DFT results

MnP-type PdSi (Pnma) by optB88-vdW → volume per atom 15.4 Å³ per atom; vs expt.: volume 14.65 Å³/atom (diffraction)
ZrNbGaC (P-6m2) by HSEsol → theoretical energy gap 0.00 eV
Ga₂PAs (Cm), ε_biax = +1% in the (010) plane by HISS → theoretical lowest direct band-gap energy E_dir 2.234 eV; vs expt.: GaP0.5As0.5 (alloy, F-43m): smallest direct gap 2.04 eV (polycrystal, 1e+17 carriers per cm³, 300 K, electroreflectance)
PbGe₃ (lead germanide) (R3m) by vdW-DF3-opt2 → theoretical energy gap 0.00 eV
Au-In-Sn compound Au₂InSn (R3m) by BEEF-vdW (remark: doubtful) → electronic DOS in a window of about ±0.4 eV centered on the Fermi energy 0.387 states/eV per atom
Sr-Ni-Sn compound Sr₂Ni₆Sn (C2/m), uniaxial strain ∥ [100]: -0.5% by PBEsol → volume per atom 16.2 Å³ per atom
SnGe₂SeTe₂ (Immm) by r²SCAN → volume per atom 26.8 Å³ per atom
LaPtBiO (lanthanum platinum bismuth oxide) (P4/nmm) by TM (remark: doubtful: it includes the strain energy of another functional's geometry) → ΔHf -1.68 eV atom⁻¹
W-Ta-Co-Cu compound WTa₃Co₇Cu (P3m1) by PBEsol → magnetization M 0.21 Bohr magnetons per atom
LiNbRhTl (F-43m) by sX-LDA → electron effective mass m* 2.02 m₀
calcite-type InBO₃, +2% [1-100] uniaxial strain, lateral dimensions fixed by HSE06@PBE → theoretical energy gap 4.39 eV; vs expt.: unstrained InBO3 (R-3c): band gap 5.4 eV (powder)
SrVSb₂ (strontium vanadium antimonide) (R-3m), cell parameters taken from SrZrSb₂ by mBEEF → magnetization M 0.39 Bohr magnetons per atom
PtCoO₂ (platinum cobalt oxide) (R-3m), [1-100]–[0001] shear strain: +3.38% by optB86b-vdW → electronic DOS in a window of about ±0.2 eV centered on the Fermi energy 0.207 states/eV per atom, avg. Fermi velocity vF 5.570 10⁵ m/s
Zr₃Ti₂S₇Se₃ (P3m1) by LDA → electronic DOS in a window of about ±0.4 eV centered on the Fermi energy 0.286 states/eV per atom
ZnAc₂O₄ (zinc actinium oxide) (I4/mmm), ε_biax = +1% in the (001) plane by AK13 → electron effective mass m* 0.62 m₀
V₂Sn₃S₁₀ (vanadium tin sulfide) (C2/m) by HSE06+D3(BJ) → theoretical energy gap 0.00 eV